Computed values

Within the study of a defect in HSE06 (with r2SCAN's lattice and size correction), the point defect Niᵢ in ordered Ga₀.₇₅Al₀.₂₅P (I4̄2m, No. 121) is found to have a donor level below the CBM (HSE06) of 1.54 eV and a deepest defect level from the nearest band edge (HSE06) of 0.74 eV.
Within r2SCAN, interstitial H in rutile SnO2 (P42/mnm) (remark: may include the filling of a band) is found to have a binding energy of a single interstitial H atom of -0.62 eV.
Within RPBE, ordered Cd₀.₅Zn₀.₅Te (I4̄2d, No. 122) (compare: elements) is found to have a volume calculated with the RPBE functional of 34.11 Å3/atom and an E_form (GGA-RPBE) of -0.496 eV/atom.
Experiment gives Sb2S3 (Pnma) a smallest direct gap of 1.72 eV (single crystal, optical absorption) and a band gap of 1.7 eV (0 K). Sb₂S₃ (antimony trisulfide) (P2₁/c, No. 14) was studied in HSE06, where its computed minimum direct energy gap equals 2.28 eV and its computed E_g^SOC equals 2.19 eV.
Within r2SCAN, Zr₅N₄ (I4/m, No. 87) is found to have a shear modulus μ of 113 GPa and an elastic modulus (E) of 290 GPa.
Within r2SCAN+rVV10, ordered Mg₀.₂₅Hg₀.₅Zn₀.₂₅Te (I4̄2m, No. 121) is found to have a net spin moment of 0.00 μ_B/atom.
A (101̄0) slab of Ga₄SiC₄ (P6₃mc, No. 186) was studied in band alignment in G0W0 (on r2SCAN's bands) (remark: a learned potential puts a cut that couldn't be used 1.02 J/m² lower), where its ionisation potential of the most stable crystal face from one-shot GW equals 4.97 eV and its electron affinity χ at the G_0W_0 level equals 3.33 eV.
Ba₂NiRh (R3m, No. 160) was studied in r2SCAN (remark: the magnetic order is undecided), where its largest site-resolved magnetic moment equals 0.08 μB, its magnetization equals 0.05 T and its spin polarization ratio at the Fermi energy (absolute value) equals 42 %.
Within r2SCAN, Pa₃Ge (Pm3̄m, No. 221) is found to have a Wulff shape elongation of 1, a particle flatness (Wulff model) of 1, a Wulff-averaged surface energy of 1.495 J/m², an E_f of a 5 nm nanoparticle of -0.049 eV/atom and a sphericity of the Wulff shape of 0.93.
In₂O(PO₄) (P1̄, No. 2) was studied in r2SCAN+rVV10, where its computed band gap equals 2.80 eV.
Within r2SCAN+rVV10, KLa₂Te₃ (P3̄m1, No. 164) is found to have a Wulff shape elongation of 1, a particle flatness (Wulff model) of 1.17, a relative area of the most exposed facet family in the Wulff construction of 76 %, a Wulff-averaged surface energy of 0.47 J/m², an E_f of a 5 nm nanoparticle of -1.616 eV/atom and a sphericity of the Wulff shape of 0.85.
KGaTe₂ (I4̄2d, No. 122) was studied in r2SCAN, where its ΔE_f equals -0.81 eV/atom.
Ti₃Mn₂Hg (P4/mmm, No. 123) was studied in r2SCAN, where its ΔE_f equals -0.13 eV/atom.
The neutral point defect v_N in Ti₃CuN (Cmcm, No. 63) (N-rich limit) was studied in r2SCAN, where its defect formation energy equals 4.90 eV.
Within r2SCAN, a neutral N vacancy in ScTi3N4 (Cmmm) is found to have a vacancy-induced Δμ_tot of 0.00 μB.
Within the study of a defect (r2SCAN, against HSE06's band edges), the point defect Tc_Bi in Bi₂₄V₂O₄₁ (P222, No. 16) is found to have a defect formation energy E_f (E_F at midgap, most favorable chemical potentials) of 0.10 eV.
Within r2SCAN, Sc₅C (C2/m, No. 12) is found to have a mean atomic volume of 21.6 Å3/atom.
Within r2SCAN, ReGa2 (Fddd) is found to have a net spin moment of 0.16 μ_B/atom.
Within a Pourbaix diagram (r2SCAN, with tabulated energies of ions and oxides), Ta2GaC MAX phase (P63/mmc) (pH: 7) is found to have a ΔG_pbx (pH 7, 1.23 V) of 6.79 eV/atom, a fraction of non-O, non-H atoms dissolved or released as gas at pH 7 and 1.23 V of 25 % and a volume of O-bearing solid corrosion products normalized to the volume of material consumed (pH 7, 1.23 V) of 1.9.
A (041) slab of Sc₂ZnN (Cmcm, No. 63) was studied in r2SCAN, where its surface formation energy equals 1.75 J/m².
monoclinic FeNbO4 (P2/c) was studied in HSE06, where its largest site-resolved magnetic moment equals 4.03 μB, its magnetization equals 0.00 T and its lowest energy among non-FM spin configurations, referenced to FM equals -14 meV per magnetic atom.
A (130) slab of Mg₂RhIn₅ (Cmcm, No. 63) was studied in r2SCAN, where its workfunction equals 3.93 eV.
LiMgAlSe₃ (P2₁, No. 4) was studied in r2SCAN, where its net spin moment equals 0.00 μ_B/atom.
CdInAlO4 (Cmcm) was studied in r2SCAN, where its shear modulus μ equals 58 GPa and its elastic modulus (E) equals 155 GPa.